OFR2 predicts that CoPd5 (space group R32, no. 155) has a magnetic moment of 0.62 μB per atom.
HSE06 gives triuranium octoxide (U3O8) (space group P-31m, no. 162) (+5.4% [1-100]/[11-20] shear strain) a magnetic moment of 0.18 μB per atom.
r2SCAN gives Fe3Zn (space group I4/mmm) (remark: doubtful: it relaxed to a cell whose proportions differ from the given one's by over 8%) a magnetic moment of 1.99 μB per atom.
PBEsol gives MnAuAg (space group I4mm) a magnetic moment of 1.33 μB per atom.
r2SCAN gives Na2AlVO4 (space group P2/m, no. 10) (remark: not the ground state) a magnetic moment of 0.00 μB per atom.
In the lab, CuAs2O4 (P42/mbc) shows a net moment of 0.15 μB/atom (at 1.85 K, by SQUID magnetometry, on randomly oriented crystals). rev-vdW-DF2 predicts that trippkeite copper(II) metaarsenite (+1.5% (110) biaxial strain) has a magnetic moment of 0.14 μB per atom.
PBEsol predicts that NbMoRuCo (space group F-43m, no. 216) (under uniaxial strain of +1.2% in the [111] direction) (remark: doubtful) has a magnetic moment of 0.12 μB per atom.
r2SCAN gives CrHfF6 (space group I4/mmm, no. 139) (ferromagnetic order) a magnetic moment of 0.50 μB per atom.
PBEsol predicts that NbNi7 (space group Fm-3m, no. 225) (remark: doubtful) has a magnetic moment of 0.18 μB per atom.
r2SCAN gives Ta2RuCo3Ni2 (space group Cmmm) a magnetic moment of 0.33 μB per atom.
HSE06 predicts that NiCo2HfO6 (space group R3, no. 146) (+2.4% (0001) biaxial strain) has a magnetic moment of 0.20 μB per atom.
PBEsol predicts that LaMnSiN (space group P4/nmm) (-3.6% uniaxial strain along [001]) has a magnetic moment of 0.30 μB per atom.
sX-LDA gives VSb3Te8 (space group R-3m, no. 166) a magnetic moment of 0.16 μB per atom.
HSE06 predicts that Sc3Mn2Ag (space group P4/mmm, no. 123) (remark: doubtful: it relaxed to a cell whose proportions differ from the given one's by over 8%) has a magnetic moment of 1.32 μB per atom.
r2SCAN gives FePdPt2Ni4 (space group P-4m2, no. 115) a magnetic moment of 0.93 μB per atom.
r2SCAN+SOC gives CuCoSe2 (space group P-4m2) (remark: not the ground state) a magnetic moment of 0.74 μB per atom.
HSE06 gives Ti2Co2Pd2GaAl (space group P-4m2, no. 115) a magnetic moment of 0.49 μB per atom.
HSE06 gives Fe6InSb (space group P4/mmm) (+3.6% biaxial strain in the (001) plane) a magnetic moment of 2.22 μB per atom.
r2SCAN gives Ce2FeGe4 (space group Amm2, no. 38) (under uniaxial strain of +2% in the [100] direction, other dimensions fixed) a magnetic moment of 0.31 μB per atom.
HSE06 gives Co3Pt2PdNi6 (space group Pmm2) a magnetic moment of 1.06 μB per atom.
r2SCAN predicts that Eu2MgH6 (space group P-3m1, no. 164) has a magnetic moment of 1.56 μB per atom.
revTPSS gives Sc2CuGeO5 (space group P3m1) a magnetic moment of 0.10 μB per atom.
PBEsol gives TiFe6Ge4Si2 (space group P6/mmm, no. 191) (under uniaxial strain of -1.5% in the [1-100] direction) (remark: doubtful) a magnetic moment of 0.00 μB per atom.
PBEsol predicts that EuAg2Si2 (space group I4/mmm, no. 139) (+1.6% (110) biaxial strain) has a magnetic moment of 1.35 μB per atom.
r2SCAN gives CrAsSiO (space group Pmma, no. 51) a magnetic moment of 0.79 μB per atom.
HSE06 gives Mn2CoS2O4 (space group Cm, no. 8) (under uniaxial strain of +1.6% in the [010] direction) a magnetic moment of 0.69 μB per atom.
PBEsol predicts that uranium arsenide (UAs) (space group Fm-3m, no. 225) has a magnetic moment of 1.10 μB per atom.
r2SCAN+rVV10 gives MoSe2 (space group R-3m) (on the lattice of SnSe2) (remark: doubtful: the cell isn't fully relaxed) a magnetic moment of 0.67 μB per atom.
PBEsol predicts that Cu2NCl (space group P-6m2, no. 187) has a magnetic moment of 0.21 μB per atom.
HSE06 predicts that CoPtCu6 (space group P-6m2, no. 187) has a magnetic moment of 0.24 μB per atom.
PBEsol gives Y2Mn3RuSi4 (space group P-4m2, no. 115) a magnetic moment of 0.58 μB per atom.
HSE06 gives CuMnO2 (space group P-1, no. 2) (under uniaxial strain of -1% in the [100] direction) a magnetic moment of 0.00 μB per atom.